Calculations on TaNb₂VO₁₀ in Pm (-2% uniaxial strain along [010]) with PET-MAD-S 1.6 (machine-learned potential) yield a strain energy Es of 3.649 meV per atom and a uniaxial stress (tension positive) of -4.280 GPa. Calculations on HfZrWMo₃ in R3m with PET-OMat-S (machine-learned potential) yield an arithmetic mean of the Voigt and Reuss shear moduli of 62.36 GPa, a Hill-averaged Young's modulus of 168.9 GPa, an elastic modulus C11 of 279.2 GPa, an elastic modulus C12 of 152.2 GPa, an elastic modulus C13 of 145.1 GPa and an elastic modulus C33 of 300.0 GPa. With DFT-r2SCAN, we obtain for Mg2GeSnO6 in Cc a crystal density of 4.392 g/cc, a mean NN distance of 1.868 angstrom, an a-axis lattice constant of 10.94 angstrom, a unit-cell edge length b of 9.106 angstrom, a c of 5.550 angstrom and a β (conventional cell) of 113.2 degrees. With DFT-PBE, we obtain for BC₂As in Pmm2 (-1% biaxial strain in the (100) plane) a D(E) averaged from about 0.2 eV below to about 0.2 eV above EF of 0.011 states/eV per atom. With DFT-PBEsol, we obtain for Pt₅RuGe₂Si in Pm a D(E) averaged from about 0.2 eV below to about 0.2 eV above EF of 0.544 states/eV per atom. Calculations on Ru₃Co in Imm2 (+3% uniaxial strain along [010], other dimensions held) with DFT-PBEsol (remark: doubtful) yield a magnetic moment of 0.20 μ_B/atom. Calculations on SrIn2Ag in P4/mmm (+3% uniaxial strain along [100], other dimensions held) with PET-OMat-S (machine-learned potential) yield a strain energy Es of 3.696 meV per atom and a uniaxial stress (tension positive) of 1.435 GPa. With DFT-PBEsol, we obtain for scheelite-type CaMoO₄ in I4₁/a (-0.5% biaxial strain in the (001) plane) a strain energy Es of 0.342 meV per atom and a direction-averaged in-plane stress σip (positive for tension) of -0.879 GPa. Calculations on InGaS3 in R3c (+3% biaxial strain in the (0001) plane) with SevenNet-l3i5+D3(BJ) (machine-learned potential) yield a strain energy Es of 18.26 meV per atom and a direction-averaged in-plane stress σip (positive for tension) of 4.553 GPa. With WC, we obtain for GaAl₂ in Cmcm (remark: doubtful: it includes the strain energy of another functional's geometry) a formation enthalpy of 0.03 eV atom⁻¹. With DFT (LDA), we obtain for Ba2SnTiO6 in P4mm (+1.5% shear strain between [001] and [100]) (remark: doubtful) a directional harmonic mean hole mass ⟨1/mh*⟩⁻¹ of 1.086 m_0. With DFT-PBEsol, we obtain for RbTaO3 in Amm2 a calculated band gap of 2.28 eV. Calculations on SnGeSe2 in Pmn21 (+3.6% biaxial strain in the (010) plane) with HSE06@PBE yield a calculated min. direct gap of 1.403 eV. With SCAN, we obtain for FeCoZnSi in F4̄3m (at 6 GPa) a magnetic moment of 0.99 μ_B/atom. Calculations on In₂PAs in Ima2 with PET-OMAD-S (machine-learned potential) yield a longitudinal sound velocity vl (polycrystalline) of 4.308 km s⁻¹, a speed of sound (shear waves, polycrystal) of 2.327 km s⁻¹ and a Debye temperature from elastic constants of 258.4 K. With WC, we obtain for Sb₂AlP₃ in P6̄m2 (on the lattice of Sb2GaP3) a D(E) averaged from about 0.2 eV below to about 0.2 eV above EF of 0.318 states/eV per atom. With DFT-PBE, we obtain for In₄S₅Se in C2 an a-axis lattice constant of 11.65 angstrom, a unit-cell edge length b of 6.691 angstrom, a c of 7.204 angstrom, a crystal density of 4.955 g/cc, a mean NN distance of 2.595 angstrom and a β (conventional cell) of 123.5 degrees. Calculations on WMoTe₄ in P6̄m2 with PET-OMat-S+D3(BJ) (machine-learned potential) yield an elastic modulus C44 of 25.97 GPa and a ν_VRH of 0.229. With DFT-r2SCAN, we obtain for ZrSiO₄ in F4̄3m an average volume per atom of 23.3 Å³/atom. When ZrSiO4 (I41/amd) is measured, the volume is 10.90 Å³/atom (diffraction). Calculations on ZnS in P3m1 with HSE06@PBE yield a calculated min. direct gap of 3.172 eV. As measured, ZnS (zincblende, F-43m) has a band gap of 3.68 eV (300 K). Calculations on α-MnTe in P6₃/mmc (spins alternating (0001) planes) with DFT-PBE yield a magnetic moment of 0.00 μ_B/atom. With mBJ, we obtain for Li2MnO2 in P-3m1 (remark: doubtful) a calculated band gap of 1.68 eV. Calculations on L12 Pd₃Au with DFT-PBEsol yield an average volume per atom of 15.1 Å³/atom. With DFT-PBE, we obtain for Ru₃Co₂Cu in Pm (-3% uniaxial strain along [010], other dimensions held) a mean NN distance of 2.516 angstrom, a shortest Co–neighbor distance in the first coordination shell of 2.475 angstrom and a longest Co bond length in the first coordination shell of 2.742 angstrom.